First-principles data

Compound & Space group & Case & Method & Volume [A^3/atom] & expt. \\
\hline
PtNi3GeSi3 & Pm & +1% (010) biaxial strain & PET-OMat-S (machine-learned potential) & 13 & - \\
HfTi7Si8 & Pm & uniaxial strain ε = -0.5% along [010] & GGA-PBEsol & 15 & - \\
Ca2TiRuO6 & I4/m & - & SevenNet-0 (machine-learned potential) & 12 & - \\
TaNbAsP & Pc & - & GGA-PBE & 17 & - \\
chalcopyrite AGS & I-42d & pressurized to 4 GPa & BLYP & 22 & AgGaS2 (I-42d) at ambient pressure: volume 21.15 Å³/atom (diffraction) \\
Mn3SnC & Pm-3m & -2% (001) biaxial strain & PET-OMat-S (machine-learned potential) & 11 & - \\
HfV5CN5 & P3m1 & -3.6% (0001) biaxial strain & r²SCAN & 9 & - \\
ScAl2N3 & Cm & - & GGA-PBE & 12 & - \\